Calculated properties

At the PBEsol level, TaW2 in Cmmm shows a resistivity at 300 K of 3.9 μΩ cm.
According to v2-sregTM, GaB4P4Sb in Imm2 has a density of states within about 0.2 eV of the Fermi level of 0.030 states/eV per atom.
As measured, BaAl2O4 (P63) has an optical gap of 6.5 eV (roughly, at 10 K, by ultraviolet excitation spectroscopy, on a powder). At the HSE06 level, monoclinic barium aluminate in C2, no. 5 (under uniaxial strain of -2.4% in the [001] direction) shows a calculated band gap of 5.90 eV.
At the r2SCAN level, SrCaWMoO8 in I-4 shows a lowest optical phonon at the zone centre (negative if imaginary) of 87.76 cm⁻¹.
According to PBEsol, Zn2PN3 in Cmc21 (+1% biaxial strain in the (010) plane) (remark: without LO-TO splitting) has a highest zone-center phonon frequency of 959 cm⁻¹.
At the PBEsol level, monoclinic MgHg2BeZn2S6 in Cm, no. 8 shows a calculated band gap of 1.19 eV.
According to r2SCAN, tetragonal MgCdGe2As4 in I-4, no. 82 (uniaxially strained by +2% along [100], zero transverse strain) (remark: without LO-TO splitting) has a highest zone-center phonon frequency of 285 cm⁻¹.
According to HSE06, L12 TiIr3 (biaxially strained by -1% in the (111) plane) (remark: without LO-TO splitting) has a highest zone-center phonon frequency of 222 cm⁻¹.
According to BLYP, wurtzite boron nitride (under uniaxial strain of +2.4% in the [1-100] direction) has an energy relative to the unstrained cell of 9.466 meV/atom and a uniaxial stress, positive in tension of 19.66 GPa.
At the PET-OMAD-S (machine-learned potential) level, Ti6AuPd in Pm-3 shows a volume of 15.8 Å³ per atom.
According to WC, cubic RuNi3Si8 in Pm-3m, no. 221 has a density of states within about 0.4 eV of the Fermi level of 0.242 states/eV per atom.
At the HSE06 level, hexagonal YIr2Al3 in P6/mmm, no. 191 shows a density of states within about 0.2 eV of the Fermi level of 0.440 states/eV per atom.
According to r2SCAN, cubic aluminum vanadate in F-43m, no. 216 (biaxially strained by -2% in the (001) plane) has a lowest optical phonon at the zone centre (negative if imaginary) of -73.52 cm⁻¹.
According to r2SCAN, trigonal GaSiCN in P3m1, no. 156 (lattice fixed to that of AlSiCN) has a calculated smallest direct gap of 3.674 eV.
At the HSE06 level, HfPt3Zr4N2 in Fmmm shows a calculated band gap of 0.00 eV.
According to HSEsol+SOC, hexagonal SrPt3Sn2 in P6/mmm, no. 191 has a volume of 20.4 Å³ per atom.